Calculated properties

Calculations on RhPtGe2 (P21/c) with r²SCAN yield a heat of formation of -0.54 eV/atom.
With r²SCAN, we obtain for the (103) surface of BaNi₂B₂ (I4/mmm, tetragonal) (without spin polarization) an electron work function of 3.14 eV.
With HSE, we obtain for scheelite-type CaMoO4 (I41/a) a calculated energy gap of 4.88 eV. In the lab, CaMoO4 (I41/a) shows a band gap of 3.87 eV (powder, optical band gap).
With ΔSCF with r2SCAN (spin-purified singlet), we obtain for hBN with C on B(0,0) N(-1,-2) a zero-phonon energy E_ZPL of 2.557 eV.
With HSE, we obtain for scandium(III) sulfide (R3̄c, rhombohedral) a calculated minimum direct energy gap of 2.80 eV. In experiments on Sc2S3 (Fddd), the optical gap is 2.53 eV (at an unstated temperature, by diffuse reflectance, on a powder).
Calculations on the (0001) surface of trinickel tetrasulfide (P3̄m1, trigonal) (without spin polarization) with GGA-PBE yield a surface energy per unit area of 0.07 J m-2.
With r2SCAN+U, we obtain for CrVO₅ (C2, monoclinic) a volume per atom of 12.7 Å^3/atom.
Calculations on WSe2, doped with 10^19.3 cm⁻³ Ta, grown at 650 °C with anion share 0.6 with HSE06 with charged-cell correction yield an acceptor depth of 0.151 eV.
With HSE, we obtain for MgGaAlTe₄ (I4̄, tetragonal) a calculated energy gap of 2.15 eV.
Calculations on aluminum antimonate (Cmmm, orthorhombic) with optB86b-vdW yield a density ρ of 5.65 g/cc and an E_hull (compound itself excluded from the hull) of 5 meV/atom.
Calculations on iodine pentafluoride (I4mm, tetragonal) with vdW-DF-cx yield a heat of formation of -1.64 eV/atom.
With GGA-PBE, we obtain for Lu4ON3 (Pm-3m) a density ρ of 11.82 g/cc, an E_hull (compound itself excluded from the hull) of 0 meV/atom, a cohesive energy of the solid of 6.51 eV/atom and a total density of states (TDOS) at E_F of 0.15 per eV per atom.
With HSE06, with the vacuum from r2SCAN+rVV10, we obtain for the (111) surface of CsTlSnCl₆ (F4̄3m, cubic) (against: GaAs) an ionisation potential at the HSE06 level of 7.93 eV and a depth of the HSE06 conduction band minimum below the vacuum level of 4.11 eV.
With r²SCAN, we obtain for Ta₃S₂ (P2/c, monoclinic) a heat of formation of -0.84 eV/atom.
With PBEsol, we obtain for Si: the Si(001) surface with 2 N, 1 O and 1 H added, and 1 Si removed, structure 236af5 an energy relative to the starting structure of 0.08 eV.
With HSE, we obtain for LaCuTe2 (P21/c) a calculated energy gap of 1.27 eV.